First-principles data

| formula | symmetry | system | functional | remark | result | experiment |
|---|---|---|---|---|---|---|
| Ag2Ga | P-62m, No. 189 | - | PBE+D3(BJ) | doubtful | electronic DOS g(E_F) 0.354 states/eV per atom | - |
| Nb3AsP2 | Cm | - | LAK | doubtful: it includes the strain energy of another functional's geometry | heat of formation -0.9 eV atom⁻¹ | - |
| Si5Sn | Imm2, No. 44 | - | GFN1-xTB (tight binding) | - | bulk elastic modulus 84 GPa | - |
| scheelite NbO4Y | - | - | PBE | - | average volume per atom 13 Å3/atom | NbO4Y (C2/c): volume 12.36 Å³/atom (diffraction) |
| SnCd4S4Se | R3m | on the lattice of SnGe4S4Se | rev-vdW-DF2 | - | electronic density of states near the Fermi level (within about 0.2 eV) 0.105 states/eV per atom | - |
| CoPd | R-3m, No. 166 | - | PBE | - | electronic density of states near the Fermi level (within about 0.4 eV) 1.230 states/eV per atom; spin polarization around the Fermi energy -73.44 %; largest local spin magnetic moment μ_spin 1.909 μ_B | CoPd (alloy, Fm-3m): ordered moment 2 μB (for Co, neutron diffuse scattering) |
| K2MoO6Ti | P4/mmm, No. 123 | P = 20 GPa | SCAN | - | electronic density of states near the Fermi level (within about 0.2 eV) 0.087 states/eV per atom | - |
| GeN2OSi | P21, No. 4 | (010)-plane biaxial strain: +0.75% | PBEsol | - | static ε_r 7 | - |
| Pd5SiSn | R3m | at 8 GPa | PBE | - | average volume per atom 15 Å3/atom | - |
| BaFe2P2 | I4/mmm | - | rev-vdW-DF2 | - | calculated E_g 0.0 eV | - |
| Mg2CdZnO4 | Imm2 | - | MACE-MPA-0 (machine-learned potential) | - | bulk elastic modulus 144 GPa | - |
| CNZr2 | C2/m, No. 12 | +3.6% biaxial (001) strain at constant perpendicular cell length | PBE | - | calculated E_g 0.0 eV | - |
| CdGeO6SnZn | R3, No. 146 | sheared by +1.8% between the [0001] and [1-100] axes | HSE06@PBE | doubtful: differences from other cells or methods may come from unequal k-meshes, smearings or other settings | calculated E_g 3.2 eV | - |
| FePS3 | C2/m, No. 12 | (001)-plane biaxial strain: +2.4% | HSE06 | not the ground state | calculated E_g^dir 2.714 eV; largest local spin magnetic moment μ_spin 3.537 μ_B | unstrained FePS3 (monoclinic layered, C2/m): ordered moment 4.52 μB (single crystal, for Fe, 2 K, single-crystal neutron diffraction) |
| B3 AlAs | - | -1% [111] uniaxial strain | HSE06@PBE | - | calculated E_g^dir 2.520 eV | unstrained AlAs (F-43m): smallest direct gap 3.02 eV (300 K) |
| Pb2TiSnO6 | P4/mmm | - | r2SCAN | - | calculated E_g^dir 2.808 eV | - |
| NaS3Ta | R3m, No. 160 | P = 2 GPa | PBEsol | - | average volume per atom 22 Å3/atom | - |
| D023 Al3Zr | I4/mmm, No. 139 | P = 2 GPa | PBE | - | electronic density of states near the Fermi level (within about 0.2 eV) 0.264 states/eV per atom | - |
| Re2S3Se | - | free-standing 2D crystal, keeping the W2S3Se lattice | LDA | - | ⟨d_NN⟩ 2.402 Å; distance between the outermost atomic planes 3.395 Å; mean Re-site bond distance (CN = 6) 2.433 Å | - |
| Al2AsP | P-4m2, No. 115 | sheared by +5.4% between the [100] and [001] axes | PBE | without LO-TO splitting | top zone-centre optical mode 410 1/cm | - |
| BiO2ScTe | I4mm, No. 107 | (110)-plane biaxial strain: -1% | PET-OMAD-S (machine-learned potential) | - | average volume per atom 17 Å3/atom | - |
| trigonal Te | - | -2.4% biaxial (0001) strain at constant perpendicular cell length | PBE+D3 | - | lowest zone-centre optic mode frequency (negative when imaginary) 73.53 1/cm | - |
| GeO4Sn | P21/c, No. 14 | (001)-plane biaxial strain: -0.5% | PET-OMat-S (machine-learned potential) | - | total energy per atom referenced to zero strain 0.523 meV atom⁻¹; mean in-plane stress (negative in compression) -1.524 GPa | - |
| Al2CoCu | Fm-3m, No. 225 | - | PET-OMat-S (machine-learned potential) | - | average volume per atom 12 Å3/atom | - |
| Ag2AlGaS4 | Aem2, No. 39 | - | PBE | - | heat of formation -0.6 eV atom⁻¹ | - |
| Mo3NTl | Pm-3m, No. 221 | - | PBE | - | calculated E_g 0.0 eV | - |
| Ta4C3N | Fmm2 | +1.12% shear strain between [100] and [010] | PBEsol | - | ⟨d_NN⟩ 2.225 Å; shortest N–neighbor distance in the first coordination shell 2.227 Å; maximum first-shell N–neighbour separation r_max 2.268 Å | - |
| GeSi3 | Pmc21, No. 26 | sheared by +6.75% between the [001] and [100] axes | PET-MAD-S 1.6 (machine-learned potential) | - | total energy per atom referenced to zero strain 12.78 meV atom⁻¹; σ_shear 3.040 GPa | - |
| Ge4Ni3Pt | Pm, No. 6 | +4.5% biaxial (001) strain at constant perpendicular cell length | PBE | - | calculated E_g 0.0 eV | - |
| hexagonal-diamond Ge | P63/mmc | +0.8% uniaxial strain along [11-20] | Tersoff (force field) | without LO-TO splitting | top zone-centre optical mode 329 1/cm | unstrained Ge (4-layer polytype, P63/mmc): highest zone-centre phonon 299 cm⁻¹ (powder, Raman) |
| O4SiSn | C2, No. 5 | +1.6% [010] uniaxial strain | LDA | - | total energy per atom referenced to zero strain 0.355 meV atom⁻¹; uniaxial stress (tension positive) 0.438 GPa | - |
| Ga4SSe3 | Cm, No. 8 | - | r²SCAN+rVV10 | doubtful: it includes the strain energy of another functional's geometry | heat of formation -0.7 eV atom⁻¹ | - |